Computed values

With PBEsol, we obtain for CdTe (at 4 GPa) a C<sub>44</sub> of 17.62 GPa, a Poisson's ratio from the Hill-averaged bulk and shear moduli of 0.406, a longitudinal wave velocity of the polycrystalline aggregate of 3.464 km s⁻¹, an aggregate shear-wave velocity V<sub>S</sub> of 1.378 km s⁻¹ and a θ<sub>D</sub>^el of 147.1 K. In the lab, CdTe (zinc blende, F-43m) at ambient pressure shows a C44 of 20.61 GPa (77 K) and a Debye temperature of 163 K (from elastic constants). In the lab, CdTe (zincblende, F-43m) at ambient pressure shows a Poisson's ratio of 0.41, a longitudinal speed of sound of 3.35 km/s and a transverse speed of sound of 1.7 km/s (300 K).

Calculations on NbHfC<sub>2</sub> (P4/mmm, No. 123) with PET-OMAD-S (machine-learned potential) yield a C<sub>44</sub> of 123.4 GPa, a Poisson's ratio from the Hill-averaged bulk and shear moduli of 0.239, a longitudinal wave velocity of the polycrystalline aggregate of 6.639 km s⁻¹, an aggregate shear-wave velocity V<sub>S</sub> of 3.885 km s⁻¹ and a θ<sub>D</sub>^el of 567.1 K.

With PBE, we obtain for Mo (Im-3m) (at 7.5 GPa) a C<sub>44</sub> of 109.5 GPa, a Poisson's ratio from the Hill-averaged bulk and shear moduli of 0.310, a longitudinal wave velocity of the polycrystalline aggregate of 6.676 km s⁻¹, an aggregate shear-wave velocity V<sub>S</sub> of 3.503 km s⁻¹ and a θ<sub>D</sub>^el of 469.1 K. In experiments on Mo (Im-3m) at ambient pressure, the C44 is 109.2 GPa (single crystal, 273 K), the longitudinal speed of sound is 6.25 km/s (polycrystal, 295 K), the transverse speed of sound is 3347 m/s, or 3.347 km/s (direct shear wave propagation) and the Debye temperature is 450 K (compiled low-temperature limit). In experiments on Mo (bcc, Im-3m) at ambient pressure, the Poisson's ratio is 0.293.

Calculations on ordered Sc<sub>0.5</sub>In<sub>0.5</sub>N (P4/mmm, No. 123) with PET-OMat-S (machine-learned potential) yield a C<sub>44</sub> of 121.2 GPa, a Poisson's ratio from the Hill-averaged bulk and shear moduli of 0.240, a longitudinal wave velocity of the polycrystalline aggregate of 7.173 km s⁻¹, an aggregate shear-wave velocity V<sub>S</sub> of 4.193 km s⁻¹ and a θ<sub>D</sub>^el of 599.3 K.

Calculations on AgRuWTi (P4mm, No. 99) with MACE-MPA-0 (machine-learned potential) (remark: doubtful: it relaxed to a cell whose proportions differ from the given one's by over 8%) yield a C<sub>44</sub> of 77.78 GPa, a Poisson's ratio from the Hill-averaged bulk and shear moduli of 0.369, a longitudinal wave velocity of the polycrystalline aggregate of 4.675 km s⁻¹, an aggregate shear-wave velocity V<sub>S</sub> of 2.128 km s⁻¹ and a θ<sub>D</sub>^el of 284.7 K.

Calculations on RuWTaC (P-6m2, No. 187) with PET-MAD-S 1.6 (machine-learned potential) yield a C<sub>44</sub> of 85.08 GPa, a Poisson's ratio from the Hill-averaged bulk and shear moduli of 0.313, a longitudinal wave velocity of the polycrystalline aggregate of 5.413 km s⁻¹, an aggregate shear-wave velocity V<sub>S</sub> of 2.827 km s⁻¹ and a θ<sub>D</sub>^el of 398.1 K.

With EAM (force field), we obtain for Al<sub>2</sub>Ta<sub>3</sub>Ti<sub>3</sub> (R32, No. 155) a C<sub>44</sub> of 56.14 GPa, a Poisson's ratio from the Hill-averaged bulk and shear moduli of 0.392, a longitudinal wave velocity of the polycrystalline aggregate of 4.396 km s⁻¹, an aggregate shear-wave velocity V<sub>S</sub> of 1.855 km s⁻¹ and a θ<sub>D</sub>^el of 236.4 K.

With PBEsol, we obtain for defect chalcopyrite In<sub>2</sub>CdSe<sub>4</sub> a C<sub>44</sub> of 22.82 GPa, a Γ-point frequency of the computational cell's topmost phonon branch of 213.8 1/cm, a Poisson's ratio from the Hill-averaged bulk and shear moduli of 0.274, a longitudinal wave velocity of the polycrystalline aggregate of 2.999 km s⁻¹, an aggregate shear-wave velocity V<sub>S</sub> of 1.672 km s⁻¹ and a θ<sub>D</sub>^el of 182.1 K.

With PET-OMat-S (machine-learned potential), we obtain for Al<sub>3</sub>Mo<sub>2</sub> (I4/mmm, No. 139) a C<sub>44</sub> of 76.60 GPa and a Poisson's ratio from the Hill-averaged bulk and shear moduli of 0.289.

With PET-OMAD-S (machine-learned potential), we obtain for ordered Sc<sub>0.5</sub>Al<sub>0.5</sub>N (R-3m, No. 166) a C<sub>44</sub> of 129.4 GPa, a Poisson's ratio from the Hill-averaged bulk and shear moduli of 0.232, a longitudinal wave velocity of the polycrystalline aggregate of 9.950 km s⁻¹, an aggregate shear-wave velocity V<sub>S</sub> of 5.881 km s⁻¹ and a θ<sub>D</sub>^el of 908.7 K.

With PET-OMAD-S (machine-learned potential), we obtain for ordered Hg<sub>0.5</sub>Zn<sub>0.5</sub>S (R3m, No. 160) a C<sub>44</sub> of 21.11 GPa, a Poisson's ratio from the Hill-averaged bulk and shear moduli of 0.345, a longitudinal wave velocity of the polycrystalline aggregate of 3.926 km s⁻¹, an aggregate shear-wave velocity V<sub>S</sub> of 1.911 km s⁻¹ and a θ<sub>D</sub>^el of 227.8 K.

Calculations on rock-salt SnSb (Fm-3m) with PBEsol yield a C<sub>44</sub> of 16.02 GPa, a Drude plasma energy ħω_p averaged over directions of 8.943 eV, a direction-averaged ρλ of 8.912 10⁻¹⁶ Ω m², a Poisson's ratio from the Hill-averaged bulk and shear moduli of 0.292, a longitudinal wave velocity of the polycrystalline aggregate of 3.710 km s⁻¹ and an aggregate shear-wave velocity V<sub>S</sub> of 2.010 km s⁻¹.

Calculations on CaSi<sub>2</sub>Ge<sub>2</sub> (P-3m1, No. 164) with MACE-MPA-0 (machine-learned potential) yield a C<sub>44</sub> of 34.27 GPa and a Poisson's ratio from the Hill-averaged bulk and shear moduli of 0.396.

With MACE-MPA-0 (machine-learned potential), we obtain for TaTiCN (P4/mmm, No. 123) a C<sub>44</sub> of 140.1 GPa, a Poisson's ratio from the Hill-averaged bulk and shear moduli of 0.259, a longitudinal wave velocity of the polycrystalline aggregate of 7.300 km s⁻¹, an aggregate shear-wave velocity V<sub>S</sub> of 4.164 km s⁻¹ and a θ<sub>D</sub>^el of 632.5 K.

Calculations on B2 AgMg (Pm-3m, No. 221) with LDA yield a C<sub>44</sub> of 69.03 GPa, a Drude plasma energy ħω_p averaged over directions of 8.742 eV, a direction-averaged ρλ of 8.886 10⁻¹⁶ Ω m², a Poisson's ratio from the Hill-averaged bulk and shear moduli of 0.306, a longitudinal wave velocity of the polycrystalline aggregate of 4.631 km s⁻¹ and an aggregate shear-wave velocity V<sub>S</sub> of 2.447 km s⁻¹. Measurements on AgMg (Pm-3m) find a C44 of 48 GPa (B2, single crystal, 298 K).

Calculations on Al<sub>2</sub>InPAs<sub>2</sub> (I-4m2, No. 119) with PET-OMat-S+D3(BJ) (machine-learned potential) yield a C<sub>44</sub> of 44.88 GPa, a Poisson's ratio from the Hill-averaged bulk and shear moduli of 0.290, an empirically estimated Vickers hardness of 5.219 GPa, a longitudinal wave velocity of the polycrystalline aggregate of 5.333 km s⁻¹, an aggregate shear-wave velocity V<sub>S</sub> of 2.901 km s⁻¹ and a θ<sub>D</sub>^el of 336.1 K.

Calculations on RuZrSb (F-43m, No. 216) with PBEsol yield a C<sub>44</sub> of 43.99 GPa, a Poisson's ratio from the Hill-averaged bulk and shear moduli of 0.352, a longitudinal wave velocity of the polycrystalline aggregate of 5.068 km s⁻¹, an aggregate shear-wave velocity V<sub>S</sub> of 2.424 km s⁻¹ and a θ<sub>D</sub>^el of 296.2 K.

With PET-OMat-S (machine-learned potential), we obtain for Ru<sub>3</sub>TaAl<sub>2</sub> (P4/mmm, No. 123) a C<sub>44</sub> of 98.72 GPa, a Poisson's ratio from the Hill-averaged bulk and shear moduli of 0.274, a longitudinal wave velocity of the polycrystalline aggregate of 5.916 km s⁻¹, an aggregate shear-wave velocity V<sub>S</sub> of 3.301 km s⁻¹ and a θ<sub>D</sub>^el of 449.2 K.

With PET-OMAD-S (machine-learned potential), we obtain for PdRuHfSi<sub>2</sub> (I-4m2, No. 119) a C<sub>44</sub> of 92.54 GPa, a Poisson's ratio from the Hill-averaged bulk and shear moduli of 0.289, a longitudinal wave velocity of the polycrystalline aggregate of 5.655 km s⁻¹, an aggregate shear-wave velocity V<sub>S</sub> of 3.082 km s⁻¹ and a θ<sub>D</sub>^el of 413.8 K.

Calculations on B<sub>2</sub>NAs (P-4m2, No. 115) with PBEsol yield a C<sub>44</sub> of 198.9 GPa, a Poisson's ratio from the Hill-averaged bulk and shear moduli of 0.171, an empirically estimated Vickers hardness of 26.30 GPa, a longitudinal wave velocity of the polycrystalline aggregate of 9.506 km s⁻¹, an aggregate shear-wave velocity V<sub>S</sub> of 5.990 km s⁻¹ and a θ<sub>D</sub>^el of 928.2 K.

Calculations on B2 ScRu (Pm-3m) with r²SCAN yield a C<sub>44</sub> of 43.80 GPa, a Drude plasma energy ħω_p averaged over directions of 7.594 eV, a direction-averaged ρλ of 6.562 10⁻¹⁶ Ω m², a Poisson's ratio from the Hill-averaged bulk and shear moduli of 0.335, a longitudinal wave velocity of the polycrystalline aggregate of 5.512 km s⁻¹ and an aggregate shear-wave velocity V<sub>S</sub> of 2.748 km s⁻¹.

Calculations on ZrVCSi (P4/mmm, No. 123) with MACE-MPA-0 (machine-learned potential) yield a C<sub>44</sub> of 30.38 GPa, a Poisson's ratio from the Hill-averaged bulk and shear moduli of 0.278, a longitudinal wave velocity of the polycrystalline aggregate of 6.210 km s⁻¹, an aggregate shear-wave velocity V<sub>S</sub> of 3.442 km s⁻¹ and a θ<sub>D</sub>^el of 474.4 K.

Calculations on Zn<sub>2</sub>HgS<sub>3</sub> (I-4m2, No. 119) with Stillinger-Weber (force field) yield a C<sub>44</sub> of 20.86 GPa, a Poisson's ratio from the Hill-averaged bulk and shear moduli of 0.370, a longitudinal wave velocity of the polycrystalline aggregate of 4.380 km s⁻¹, an aggregate shear-wave velocity V<sub>S</sub> of 1.986 km s⁻¹ and a θ<sub>D</sub>^el of 239.9 K.

With PET-MAD-S 1.6 (machine-learned potential), we obtain for Nb<sub>2</sub>TaCN<sub>2</sub> (P-6m2, No. 187) a C<sub>44</sub> of 165.7 GPa, a Poisson's ratio from the Hill-averaged bulk and shear moduli of 0.204, a longitudinal wave velocity of the polycrystalline aggregate of 7.220 km s⁻¹, an aggregate shear-wave velocity V<sub>S</sub> of 4.403 km s⁻¹ and a θ<sub>D</sub>^el of 649.1 K.